First-principles data

According to PET-OMAD-S (machine-learned potential), In (Pm-3m) has an average volume per atom of 27.4 Å³ per atom. As measured, In (I4/mmm) has a volume of 25.49 Å³/atom (diffraction).

According to DFT (PBE), Rb5AuSb2 (R-3m) (remark: doubtful) has a hole effective mass (harmonic mean over directions) of 1.147 m_0.

At the DFT-LDA level, In5PAs2Sb2 (R3m) shows an E_f of -0.12 eV/atom.

According to DFT (PBEsol), Cd4Fe4CO (Pmmm) (using the Mn4Fe4CO cell parameters) has a calculated electronic band gap of 0.00 eV.

At the r2SCAN meta-GGA level, Ga3Al3As5Sb (Cm) shows an a of 21.14 angstrom, a cell length b of 4.072 angstrom, a c-axis lattice parameter of 7.046 angstrom, a mass density of 4.567 g/cm^3, a nearest-neighbor distance averaged over all atoms of 2.468 angstrom and a β (conventional cell) of 109.5 deg.

According to DFT (PBE), Mg5AgAuZn5 (Pm) (remark: doubtful: the average over energy may be far from the value at the Fermi level itself, and can even change the other way) has a D(E) averaged from about 0.4 eV below to about 0.4 eV above E_F of 0.324 states/eV per atom.

According to PET-OMat-S (machine-learned potential), Hf5NbCN5 (P3m1) has a C44 of 175.4 GPa, a Hill-averaged Poisson ratio of 0.261, a polycrystalline longitudinal sound velocity of 5.958 km s⁻¹, a speed of sound (shear waves, polycrystal) of 3.390 km s⁻¹ and a θ_D from elastic constants of 494.0 K.

At the DFT-LDA level, SnGe3Te4 (Pm) (+1% biaxial strain in the (001) plane) shows an average volume per atom of 27.7 Å³ per atom.

According to MACE-MPA-0 (machine-learned potential), Fe2PtNi (Pmmm) has a G_VRH of 78.46 GPa, a VRH-averaged elastic modulus E of 206.8 GPa, a Hill-averaged Poisson ratio of 0.318, a polycrystalline longitudinal sound velocity of 4.990 km s⁻¹, a speed of sound (shear waves, polycrystal) of 2.580 km s⁻¹ and a θ_D from elastic constants of 366.9 K.

At the PET-OMAD-S (machine-learned potential) level, V6Cu2CO (P4/mmm) (+3% biaxial strain in the (001) plane, other dimensions held) shows an energy relative to the unstrained structure of 29.14 meV per atom and a mean biaxial stress (tension positive) of 12.47 GPa.

According to SevenNet-l3i5 (machine-learned potential), CuZnSSe (P3m1) ((10-10) biaxial strain, ε = +1%) has an average volume per atom of 20.5 Å³ per atom.

At the DFT (PBE) level, MoSeTe (Pm) shows a calculated electronic band gap of 0.66 eV.